DFT results

When Hf2SrBaO6 (P4/mmm) is calculated with PBE, the electron band mass is 0.49 m₀.
We ran PBEsol on ZnMgO2 (Cm) ((010) biaxial strain, ε = +0.5%) and found that its electron band mass is 0.26 m₀.
When Ag4ClI3 (P3m1) (under uniaxial strain of +1% in the [11-20] direction) is calculated with LDA, the electron band mass is 0.20 m₀.
We ran PBEsol on GeSiO4 (Fmmm) (at 8 GPa) and found that its electron band mass is 0.57 m₀.
When ZnCd4Te5 (Imm2) is calculated with PBE, the electron band mass is 0.06 m₀.
When AlIn2N3 (I-4m2) is calculated with GLLB-SC, the electron band mass is 0.12 m₀.
We ran AM05 on BaPO3 (P21/c) (under uniaxial strain of +3% in the [100] direction) (remark: doubtful) and found that its electron band mass is 5.37 m₀.
When Al3Ga5Se8 (P3m1) (under biaxial strain of +2% in the (0001) plane, other dimensions fixed) is calculated with PBEsol+D3(BJ), the electron band mass is 0.13 m₀.
When SnGeSb2Te5 (R3m) is calculated with optB88-vdW (remark: doubtful: the gap is so narrow that the bands may be inverted), the electron band mass is 0.27 m₀.
When ScGe2SbTe5 (P3m1) (under uniaxial strain of -0.5% in the [11-20] direction) is calculated with rev-vdW-DF2 (remark: doubtful), the electron band mass is 0.19 m₀.
We ran GFN1-xTB (tight binding) on MoW3S6Se2 (Cm) (-0.8% uniaxial strain along [001]) (remark: doubtful) and found that its electron band mass is 0.93 m₀.
We ran optB88-vdW on paraelectric LiNbO3 (R-3c) (+2% uniaxial strain along [1-100]) (remark: doubtful) and found that its electron band mass is 0.57 m₀.
We ran PBE on LaYO3 (P3m1) (at 10 GPa) and found that its electron band mass is 1.02 m₀.
When GaSbTe3 (Cc) is calculated with PBE, the electron band mass is 0.58 m₀.
When SnGeSiN4 (I212121) is calculated with RPBE, the electron band mass is 0.24 m₀.
We ran PBEsol on Sn2SrCaO6 (Fm-3m) and found that its electron band mass is 0.21 m₀.
When YLaH6O6 (P-6) ((0001) biaxial strain, ε = +1.2%) is calculated with PBE, the electron band mass is 0.52 m₀.
When Si6GeC5 (P31m) ((0001) biaxial strain, ε = -1%) is calculated with PBE, the electron band mass is 0.35 m₀.
When α-Ga2O3 (R-3c) (+1.5% biaxial strain in the (0001) plane) is calculated with LDA, the electron band mass is 0.21 m₀. Experimentally, Ga2O3 (alpha (corundum, rhombohedral), R-3c) has an electron mass of 0.316 m_e (film, along c, infrared ellipsometry).
When MoWS4 (P-6m2) is calculated with PBE, the electron band mass is 0.55 m₀.
We ran vdW-DF on Sn2S3Se (Imm2) (under uniaxial strain of -1.2% in the [100] direction) and found that its electron band mass is 0.41 m₀.
We ran r²SCAN on Ti2HfBaO7 (Imma) (pressure: 8 GPa) (remark: doubtful: the result may have an error that comes from the set-up or the analysis) and found that its electron band mass is 0.93 m₀.
We ran RPBE on a free-standing 2D crystal of Zn3CdO4 and found that its electron band mass is 0.40 m₀.
When Al2GaInSe6 (Cm) is calculated with r²SCAN, the electron band mass is 0.16 m₀.